First-principles data

Experiment gives MnO2 (P42/mnm) a volume of 9.30 Å³/atom (diffraction). Calculations on beta-MnO2 in P4_2/mnm with LDA yield a volume per atom of 8.8 Å3/atom.

Calculations on CdAl2HfO6 in P-3m1 with LDA yield a volume per atom of 10.9 Å3/atom.

In the lab, SiO2 (P3221) shows a volume of 12.55 Å³/atom (diffraction). Calculations on low quartz (SiO2) with non-SCC DFTB (tight binding) yield a volume per atom of 12.3 Å3/atom.

Calculations on tetragonal HfGeTiSiO8 in I-4m2 (pressure: 20 GPa) with PET-MAD-S 1.6 (machine-learned potential) yield a volume per atom of 10.0 Å3/atom.

Experimentally, FeGe (P213) has a volume of 12.89 Å³/atom (diffraction). Calculations on B35 FeGe (without spin polarization) with GGA-PBE yield a volume per atom of 14.1 Å3/atom.

With MACE-MPA-0+D3(BJ) (machine-learned potential), we obtain for GeSi2C3 in P3m1 a volume per atom of 10.9 Å3/atom.

With LDA, we obtain for Hg4Se3Te in Cm (remark: doubtful) a volume per atom of 29.5 Å3/atom.

Calculations on rhombohedral AuInSSe in R3m (pressure: 4 GPa) with GGA-PBE yield a volume per atom of 20.4 Å3/atom.

In experiments on Cu (Fm-3m) at ambient pressure, the volume is 11.81 Å³/atom (diffraction). With PET-OMAD-S (machine-learned potential), we obtain for hcp Cu in P6_3/mmc (pressure: 3 GPa) a volume per atom of 11.1 Å3/atom.

Measurements on unstrained MnSnO3 (R-3) find a volume of 12.02 Å³/atom (diffraction). With r²SCAN, we obtain for ilmenite-type MnSnO3 (ε_biax = -1.5% in the (0001) plane) a volume per atom of 11.9 Å3/atom.

With r²SCAN, we obtain for SnSi2O6 in C2 a volume per atom of 14.0 Å3/atom.

In experiments on PbSe (Fm-3m), the volume is 28.45 Å³/atom (120 K, diffraction). Calculations on rock-salt PbSe with LDA yield a volume per atom of 27.7 Å3/atom.

Calculations on rhombohedral WSiC2 in R3m with GGA-PBEsol yield a volume per atom of 11.5 Å3/atom.

Calculations on Ge2Si in P3m1 with GFN1-xTB (tight binding) yield a volume per atom of 23.5 Å3/atom.

Calculations on tetragonal Ru2RhCoAl4 in P4/mmm with SevenNet-l3i5 (machine-learned potential) yield a volume per atom of 13.1 Å3/atom.

Calculations on tetragonal Cd2SeTe in P-4m2 with SevenNet-0 (machine-learned potential) yield a volume per atom of 33.1 Å3/atom.

With GGA-PBE, we obtain for Pb5Si3C4 in Pm a volume per atom of 23.2 Å3/atom.

Calculations on hexagonal MgFBr in P6_3/mmc (-1.2% uniaxial deformation along [1-100]) with LAK yield a volume per atom of 22.8 Å3/atom.

Calculations on tetragonal Mo2CuNiAl8 in P4/mmm (ε_biax = -2.4% in the (100) plane) with PET-MAD-S 1.6 (machine-learned potential) yield a volume per atom of 16.8 Å3/atom.

In experiments on SiS2 (I-42d), the volume is 21.34 Å³/atom (diffraction). Calculations on hexagonal SiS2 in P6_222 with GGA-PBEsol yield a volume per atom of 26.0 Å3/atom.

Calculations on trigonal Pb2SnNb3O9 in P-3m1 with MACE-MPA-0 (machine-learned potential) yield a volume per atom of 13.9 Å3/atom.

With rigid-ion Morse (force field), we obtain for orthorhombic BaSrZr2O6 in Pmm2 (-1.5% uniaxial deformation along [010]) (remark: doubtful) a volume per atom of 14.4 Å3/atom.

Experiment gives unstrained Cs2SnI6 (Fm-3m) a volume of 43.67 Å³/atom (293 K, diffraction). Calculations on cubic Cs2SnI6 in Fm-3m (+1% uniaxial deformation along [111]) with PET-OMat-S (machine-learned potential) yield a volume per atom of 49.0 Å3/atom.

Calculations on orthorhombic Tl2ClI in Amm2 (-4.5% uniaxial deformation along [100]) with LDA yield a volume per atom of 31.2 Å3/atom.